r2SCAN+rVV10 predicts that Ac2PoO2 (I4/mmm, No. 139) has a bulk modulus B of 66 GPa, a shear modulus μ of 36 GPa and a Young's modulus of elasticity of 90 GPa.
HSE06 hybrid DFT predicts that AlNa3Br6 (C2, No. 5) has a calculated E_g of 4.78 eV.
r2SCAN meta-GGA gives Al2Tc2GeSi (C2, No. 5) a magnetic moment per atom of 0.00 μB per atom.
r2SCAN meta-GGA gives Ru3Ta6La (P4/mmm, No. 123) (remark: the magnetic order is undecided) a magnetic moment per atom of 0.07 μB per atom.
r2SCAN meta-GGA predicts that wurtzite MgTe has a shear modulus μ of 13 GPa and a Young's modulus of elasticity of 36 GPa.
r2SCAN+U gives SnFeLiO4 (Imma, No. 74) a density of 5.06 g cm⁻³ and an energy above the lowest-energy combination of other phases of 42 meV/atom. In experiments on SnFeLiO4 (ramsdellite, Pnma), the density is 5.32 g/cm³ (powder, high-temperature form).
HSE06 hybrid DFT gives scheelite-type HfSiO4 (I41/a) a calculated E_g of 6.76 eV. As measured, HfSiO4 (amorphous) has a band gap of 6.0 eV.
r2SCAN meta-GGA gives Zr2HgAsTe2 (P-3m1, No. 164) an average volume per atom of 28.2 Å^3/atom.
r2SCAN meta-GGA gives LiTiO5P (P-1, No. 2) an average volume per atom of 10.8 Å^3/atom. Measurements on it find a volume of 10.91 Å³/atom (diffraction).
r2SCAN meta-GGA predicts that Pd2Sr3As2 (Immm, No. 71) has a density of 5.66 g cm⁻³, an E_coh per atom of 3.79 eV per atom and a density of states at the Fermi energy of 0.31 per eV per atom.
r2SCAN meta-GGA predicts that GdPtP (P-6m2) has an average volume per atom of 19.4 Å^3/atom.
RPBE harmonic vibrations gives the Rh3Cu overlayer on Ru(0001) (−1.7% strain, 250 °C) an atop CO C-O stretch of 2022 1/cm.
r2SCAN meta-GGA gives Ca2Cd2ZnO5 (R-3m) an E_form of -2.07 eV per atom.
r2SCAN+rVV10 gives CuYCaCl6 (P312, No. 149) an E_form of -2.20 eV per atom.
r2SCAN meta-GGA predicts that Cs2TeO3 (P321, No. 150) has a density of 4.59 g cm⁻³, an energy above the lowest-energy combination of other phases of -121 meV/atom and an E_coh per atom of 3.64 eV per atom.
r2SCAN meta-GGA predicts that RhY2Si3 (P6/mmm, No. 191) has a specific surface energy of the easiest face in its most favourable termination of 1.31 J m⁻².